Calculated properties

HgCuO (space group P2₁/m); MACE-MPA-0 (machine-learned potential); min. optical phonon freq. at Γ (imag. as negative) -26.07 cm^-1
WCrNi6 (space group Pmm2), -1% uniaxial strain along [010]; r²SCAN; net magnetization 0.00 μB/atom
Mg2ScAg (space group I4/mmm); r²SCAN; cell volume per atom 20.6 Å³/atom
rutile-type palladium(II) fluoride, started as rutile; HSE06; computed bandgap 0.00 eV
SrPtO₃ (space group Cmcm); SCAN+rVV10; E_f -1.87 eV/atom
Co₅Al₄ (space group I4/mmm), -4.5% biaxial strain in the (001) plane; PBEsol; E_strained − E_unstrained 38.48 meV/atom; half-trace of the in-plane stress tensor (compression negative) -12.35 GPa
Cu₂CdSnS₂Se₂ (space group Amm2); r²SCAN; energy relative to the Fmm2 ordering -0.558 meV/atom
Sr₂Rh₂GeSi (space group P4mm); AM05; computed bandgap 0.00 eV
ZrGa2-type TiAl₂; r²SCAN; a 3.912 angstrom; unit-cell parameter b 12.07 angstrom; lattice constant c 3.989 angstrom; density 3.590 g/cc; average nearest-neighbor distance 2.720 angstrom; distance from titanium to the closest atom in its first coordination shell 2.719 angstrom [experiment: a = 3.959, b = 12.094, c = 4.032 Å (diffraction, on the paper's own axes); TiAl2 (I41/amd): density 3.512 g/cm³ (X-ray density)]
Hg₃Zn₄Te₇ (space group R3m), -4.5% biaxial strain in the (0001) plane; BEEF-vdW; E_strained − E_unstrained 30.95 meV/atom; half-trace of the in-plane stress tensor (compression negative) -3.422 GPa
NbVRu₃Si₂ (space group R3m), +1% biaxial strain in the (0001) plane; PBEsol; electronic density of states near the Fermi level (within about 0.2 eV) 0.131 states/eV per atom; E_strained − E_unstrained 3.636 meV/atom; half-trace of the in-plane stress tensor (compression negative) 4.061 GPa
Co₃Pt₅ (space group P4/mmm); HSE06; net magnetization 1.00 μB/atom